First-principles data

compound	symmetry	system	method	calculated VBM–CBM gap [eV]	expt.
In4Ga4SSe7	P3m1	at 2 GPa	HSE06@PBE	1.15	-
ordered NiGe0.5Si0.5	Pmc21, No. 26	under uniaxial strain of -3.6% in the [100] direction	PBE	0.00	-
ZnMgY4Se8	F-43m, No. 216	-	PBE0@PBE	2.26	-
Zn2GeSiN4	P21	-1% uniaxial strain along [100]	HSE06@PBE	3.95	-
Ni3Co	I4/mmm, No. 139	-	PBEsol	0.00	-
Cs2GeCl6	Fm-3m, No. 225	biaxially strained by -1.5% in the (001) plane	rSCAN	2.46	-
TiZrHf2O8	P-42m, No. 111	-1.5% biaxial strain in (001), no Poisson relaxation	PBE	3.49	-
Hf4O7Te	Pmm2	-	r²SCAN	0.28	-
ordered Ga1.5Al0.5O3	Cm, No. 8	-	SCAN	3.05	Ga1.5Al0.5O3 (alloy, monoclinic beta, C2/m): band gap = 5.15 eV (film, XPS energy loss onset)
GaCu2ScO4	P-3m1, No. 164	-	HSE06	2.57	-
ZrSnSi2O8	I-4m2, No. 119	using the SnGeSi2O8 cell parameters	HSE06	5.65	-
VCa2N3	C2/c, No. 15	-	B3LYP	3.19	-